Computed values

Formula  Symmetry  Case  Functional  Remark  Result  expt.
In2AlNAs2  I-4m2, #119  -  DFT (r2SCAN)  -  cell volume per atom 21.8 Å^3/atom  -
TaW2B6  R-3m, #166  -  PET-OMAD-S (machine-learned potential)  -  G_VRH 160.0 GPa; Young's modulus E in the Hill approximation 405.5 GPa; frequency of the highest optical mode at Γ in the computed cell 879.9 cm⁻¹; Poisson's ratio (Hill) 0.267; polycrystalline longitudinal sound velocity 6.259 km/s; aggregate shear-wave velocity VS 3.530 km/s  -
NbCo3Si4  R3, #146  -  DFT (r2SCAN)  -  minimum optical phonon frequency ω_min at the Γ point (imaginary modes negative) 109.9 cm⁻¹  -
zirconium germanate  I41md, #109  lattice parameters set to ZrPbO4 values  hybrid DFT (HSE06)  -  calculated bandgap 2.58 eV  -
Al4P2AsSb  Pmm2, #25  pressure: 1.5 GPa  rSCAN  -  calculated bandgap 0.77 eV  -
Ir2CuAl4  R-3m, #166  applied [1-100]–[11-20] shear of +1.5%  HISS  -  calculated bandgap 0.00 eV  -
cassiterite (stannic oxide)  -  uniaxial [110] strain of -4.5%  DFT (PBEsol)  without LO-TO splitting  ω_max(Γ) 794 cm⁻¹  unstrained SnO2 (rutile, P42/mnm): highest zone-centre phonon 777 cm⁻¹ (single crystal, B2g mode)
Sc2Y  P6/mmm  -  HISS  -  cell volume per atom 28.1 Å^3/atom  -
InSbTe4  C2/m, #12  -  DFT (PBEsol)  -  unit cell dimension a 13.39 Å; length of lattice vector b 4.327 Å; lattice parameter c 7.504 Å; density 6.887 g/cm3; nearest-neighbor distance averaged over all atoms 3.012 Å; interaxial angle β in the conventional cell 124.1 °  -
black phosphorus (P)  -  uniaxial strain ∥ [100]: -2.25%, transverse dimensions constant  HSE06+D3(BJ)  without LO-TO splitting  ω_max(Γ) 512 cm⁻¹  unstrained P (orthorhombic A17 black phosphorus, Cmce): highest zone-centre phonon 467 cm⁻¹ (Raman)
Al6N2P2SbAs  P1, #1  -  MACE-MPA-0 (machine-learned potential)  -  B0 90 GPa  -
Al3GaN2P2  Cmm2  -  DFT (r2SCAN)  -  density 3.336 g/cm3; nearest-neighbor distance averaged over all atoms 2.061 Å; unit cell dimension a 6.956 Å; length of lattice vector b 7.022 Å; lattice parameter c 4.905 Å; average distance from P to its 4 nearest neighbors 2.287 Å  -
IrPt2Sn  P4/mmm, #123  -  DFT (PBEsol)  -  B0 250 GPa  -
TaPd2  Immm, #71  uniaxial [001] strain of -0.75%  OFR2  -  average DOS within approximately ±0.2 eV of the Fermi level 0.584 states/eV per atom; Fermi velocity averaged over the Fermi surface 5.293 10⁵ m/s; energy difference ΔE with respect to the unstrained lattice 0.705 meV atom⁻¹; axial stress under uniaxial loading (tensile positive) -1.964 GPa  -
BeZn4S5  I-4m2, #119  (001) biaxial strain, ε∥ = +2.4%, ε⊥ = 0  DFT (r2SCAN)  -  static dielectric constant 9.0  -
Cd3MgO4  Pmmm, #47  lattice parameters set to Ca3MgO4 values  DFT (PBEsol)  -  average DOS within approximately ±0.2 eV of the Fermi level 0.097 states/eV per atom  -